Simulation summary

Experimentally, unstrained SiO2 (P3221) has a volume of 12.56 Å³/atom (298 K, diffraction). Calculations on SiO2 (Fddd) (+0.5% uniaxial strain along [100]) with non-SCC DFTB (tight binding) yield an atomic volume of 13 Å³ per atom. With SevenNet-l3i5 (machine-learned potential), we obtain for Na4PNF2 (P3m1) (P = 9 GPa) an atomic volume of 13 Å³ per atom. With BLYP, we obtain for ordered Ni2Ge0.5Si0.5 (P-6m2) (remark: doubtful: it includes the strain energy of another functional's geometry) a ΔH_f of -0.1 eV/atom. Calculations on RbBiTe2 (P6_3/mmc) with r2SCAN meta-GGA yield a calculated smallest valence-to-conduction band gap at the same k-point of 1.623 eV. Calculations on Au2AgSn (P-6m2) with DFT-LDA yield a unit-cell parameter a of 4.164 angstrom, a unit-cell parameter c of 5.478 angstrom, a mass per unit volume of 12.52 g/cm^3, a mean nearest-neighbour (NN) spacing of 2.733 angstrom, a shortest Sn–neighbor distance in the first coordination shell of 2.777 angstrom and a d_max from Sn to its first coordination shell of 2.777 angstrom. Calculations on NbW2ZrSe8 (P3m1) with PBE+D3(BJ) yield an atomic volume of 21 Å³ per atom. Calculations on KEuPd5Cu5 (Cmm2) with DFT (PBEsol) (remark: doubtful) yield a mean density of states in a window of roughly ±0.4 eV centred on E_F of 0.740 states/eV per atom and a near-E_F spin polarization of 54.60 %. Calculations on Ni3AgAl4 (Cmmm) with PET-OMat-S (machine-learned potential) yield a lowest ω_opt(Γ) (< 0 if imaginary) of 97.91 1/cm. Calculations on Li2TlPb (Fm-3m) (in the Li2CdPb lattice) with DFT (PBEsol) yield a calculated energy band gap of 0.0 eV. Calculations on Ga2AlSb3 (I-4m2) with DFT (PBEsol) yield a compression modulus of 52 GPa. With PBE+U, we obtain for HgV2P4O14 (P-1) a highest spin magnetic moment among all atomic sites of 1.809 μB. Calculations on AlNbO4 (P-4m2) (P = 10 GPa) with vdW-DF (remark: doubtful) yield a directionally averaged hole effective mass (harmonic mean) of 1.109 m0. Calculations on AlPO4 (I-4) (under biaxial strain of +2% in the (001) plane) with r2SCAN meta-GGA (remark: without LO-TO splitting) yield a highest-frequency Γ mode without LO–TO splitting of 1127 1/cm. Calculations on AgCuPdAl (F-43m) with LAK yield a ΔH_f of -0.2 eV/atom. Calculations on NbV3O8 (P2/m) (+1.2% shear strain between [100] and [010]) with DFT (PBEsol) yield a mean nearest-neighbour (NN) spacing of 1.907 angstrom, a shortest O–neighbor distance in the first coordination shell of 1.826 angstrom and a d_max from O to its first coordination shell of 2.090 angstrom. With PET-OMat-S (machine-learned potential), we obtain for PbZnSeTe (R3m) a lowest ω_opt(Γ) (< 0 if imaginary) of 22.83 1/cm. With DFT (PBE), we obtain for NaLaAg2Zn2 (Cm) (-0.8% uniaxial strain along [010]) a mean density of states in a window of roughly ±0.2 eV centred on E_F of 0.634 states/eV per atom, an energy relative to the unstrained structure of 0.329 meV per atom and a uniaxial normal stress (compression negative) of -0.490 GPa. Calculations on ordered Se1.5S5.5As (P-1) (under uniaxial strain of +1.6% in the [001] direction) with PBE+D3 yield a directionally averaged hole effective mass (harmonic mean) of 1.394 m0. With DFT (PBEsol), we obtain for SrV2As2 (P-3m1) a mean density of states in a window of roughly ±0.2 eV centred on E_F of 0.504 states/eV per atom. Calculations on Sr3CuFe2O6 (P4/mmm) (under biaxial strain of -0.8% in the (001) plane) with PET-OMat-S (machine-learned potential) yield an atomic volume of 14 Å³ per atom. Experimentally, Ta2O5 (phase not stated) at ambient pressure has a band gap of 4.2 eV (300 K). With GLLB-SC, we obtain for Ta2O5 (Pmmn) (P = 3 GPa) a calculated energy band gap of 4.4 eV. With DFT (PBEsol), we obtain for an atomically thin sheet of TaSe2 (in-plane strain: +2%, biaxial) a lowest ω_opt(Γ) (< 0 if imaginary) of 130.4 1/cm. Calculations on PtCuAl2 (P2/m) with DFT-LDA yield an atomic volume of 14 Å³ per atom. With DFT-LDA, we obtain for CoNi3Si8 (C2/m) (uniaxial [010] strain of +2%, laterally clamped) a mean nearest-neighbour (NN) spacing of 2.300 angstrom, a shortest Si–neighbor distance in the first coordination shell of 2.284 angstrom and a d_max from Si to its first coordination shell of 2.696 angstrom. Calculations on KYSn2O6 (Amm2) (at 5 GPa) with DFT (PBEsol) yield an atomic volume of 13 Å³ per atom. Experiment gives unstrained SrNbO3 (Pnma) a volume of 13.07 Å³/atom (diffraction). Calculations on cubic perovskite SrNbO3 (Pm-3m) (under biaxial strain of +1.5% in the (110) plane) with PET-OMat-S (machine-learned potential) yield an atomic volume of 14 Å³ per atom. Measurements on KBS2 (R-3c) at ambient pressure find a volume of 24.41 Å³/atom (diffraction). With DFT (PBE), we obtain for KBS2 (Cm) (P = 5 GPa) (remark: doubtful: it relaxed to a cell whose proportions differ from the given one's by over 8%) an atomic volume of 20 Å³ per atom. Calculations on GeSb2Se2Te2 (Imm2) with DFT (PBEsol) yield a ΔH_f of -0.1 eV/atom. As measured, BP (F-43m) has a band gap of 2.0 eV (298 K). Calculations on zinc blende BP with DFT (PBE) yield a calculated energy band gap of 1.3 eV. With GFN1-xTB (tight binding), we obtain for ordered Sn0.2Si0.3Ge0.5 (I-4m2) (under biaxial strain of +3% in the (100) plane) an atomic volume of 26 Å³ per atom. With DFT (PBE), we obtain for Hf2ZrVN4 (Pmm2) (on the lattice of Hf2ZrTiN4) a mean nearest-neighbour (NN) spacing of 2.199 angstrom and an average V-site bond length (6 nearest neighbors) of 2.254 angstrom. In experiments on unstrained Ge (4-layer polytype, P63/mmc), a = 3.99, c = 13.107 Å (powder X-ray diffraction refinement). In experiments on unstrained Ge (Fd-3m), the density is 5.33 g/cm³ (300 K). Calculations on 4H-Ge (P6_3/mmc) (under biaxial strain of -1.2% in the (0001) plane) with DFT (PBE) yield a unit-cell parameter a of 4.025 angstrom, a unit-cell parameter c of 13.40 angstrom, a mass per unit volume of 5.132 g/cm^3, a mean nearest-neighbour (NN) spacing of 2.475 angstrom, a shortest Ge–neighbor distance in the first coordination shell of 2.475 angstrom and a d_max from Ge to its first coordination shell of 2.509 angstrom.